Calculated properties

CuHfTiBi3 (Pmm2) by r2SCAN meta-GGA (remark: doubtful: it includes the strain energy of another functional's geometry) → energy of formation -0.04 eV per atom
InAlNSb (P3m1) by SevenNet-0 (machine-learned potential) → energy of formation -0.01 eV per atom
rock-salt TiC (Fm-3m) by SevenNet-l3i5 (machine-learned potential) → energy of formation -0.91 eV per atom [lab value: formation enthalpy = -183.4 kJ/mol (298 K)]
CSi2 (No. 156) by MACE-MPA-0 (machine-learned potential) → energy of formation 0.47 eV per atom
Cu2Mn2AsSb (No. 99) by DFT (PBE) (remark: doubtful: it includes the strain energy of another functional's geometry) → energy of formation 0.08 eV per atom
ScGe2SbS5 (No. 156) by PET-OMAD-S (machine-learned potential) (remark: doubtful: it includes the strain energy of another functional's geometry) → energy of formation -0.71 eV per atom
PbSrTi2O6 (No. 25) by optB86b-vdW (remark: doubtful: it includes the strain energy of another functional's geometry) → energy of formation -2.96 eV per atom
LuGa2AlO6 (R3) by MACE-MPA-0+D3(BJ) (machine-learned potential) → energy of formation -2.80 eV per atom
Na6S2HCl (No. 5) by PBE+D4 (remark: doubtful: it includes the strain energy of another functional's geometry) → energy of formation -0.95 eV per atom
MoRuSi (F-43m) by r²SCAN+rVV10 → energy of formation -0.27 eV per atom
Sc6InAlN8 (Pmmm) by PET-OMat-S+D3(BJ) (machine-learned potential) → energy of formation -1.70 eV per atom
LiNiO6Br (No. 149) by PW91 → energy of formation -0.32 eV per atom
GeBi2Se2Te2 (No. 119) by AM05 (remark: doubtful: it includes the strain energy of another functional's geometry) → energy of formation -0.10 eV per atom
Ru2Nb3C2N3 (No. 38) by SevenNet-0 (machine-learned potential) → energy of formation -0.17 eV per atom
Sm2NiPtO6 (P21/c) by PBE+U → energy of formation -2.54 eV per atom
Ni4ZnAl3 (No. 123) by DFT (PBEsol) → energy of formation -0.58 eV per atom
Ta5MoC6 (No. 65) by DFT (PBE) → energy of formation -0.54 eV per atom
B2 MgAg (No. 221) by DFT (PBEsol) → energy of formation -0.25 eV per atom [lab value: formation enthalpy = -37.6 kJ/mol (B2)]
K2PtF6 (No. 164) by r2SCAN meta-GGA → energy of formation -2.38 eV per atom [lab value: formation enthalpy = -2055 kJ/mol (at 298 K, by solution calorimetry)]
Pb3SnTi2O9 (Cm) by PBE+rVV10L (remark: doubtful: it includes the strain energy of another functional's geometry) → energy of formation -2.07 eV per atom
VOTe (Cmmm) by DFT (PBE) → energy of formation -1.15 eV per atom
RuMoN2 (P3m1) by AM05 (remark: doubtful: it includes the strain energy of another functional's geometry) → energy of formation -0.12 eV per atom
AuAlS2 (No. 12) by MACE-MPA-0 (machine-learned potential) → energy of formation -0.47 eV per atom
beta1-Cu3Al (Fm-3m) by DFT (PBE) → energy of formation -0.17 eV per atom [lab value: Cu3Al (phase not stated): formation enthalpy = -16.8 kcal/mol (298 K)]
TaTi3Ge4Si4 (No. 5) by DFT (PBE) (remark: doubtful: it includes the strain energy of another functional's geometry) → energy of formation -0.44 eV per atom
Pb2ZrSnS6 (No. 8) by MACE-MPA-0 (machine-learned potential) (remark: doubtful: it relaxed to a cell whose proportions differ from the given one's by over 8%) → energy of formation -0.69 eV per atom
SrCaTiFeO6 (No. 216) by DFT (PBE) → energy of formation -2.53 eV per atom
In2NSb (No. 115) by PBE+D3 → energy of formation 0.20 eV per atom
BeCd4Zn3Te8 (No. 6) by DFT-LDA → energy of formation -0.34 eV per atom
Na2SrSiS4 (I-42m) by PET-MAD-S 1.6 (machine-learned potential) → energy of formation -1.52 eV per atom
VPtSe4 (No. 12) by vdW-DF2 (remark: doubtful: it includes the strain energy of another functional's geometry) → energy of formation -0.34 eV per atom
C5Si9 (R3m) by DFT (PBEsol) → energy of formation 0.10 eV per atom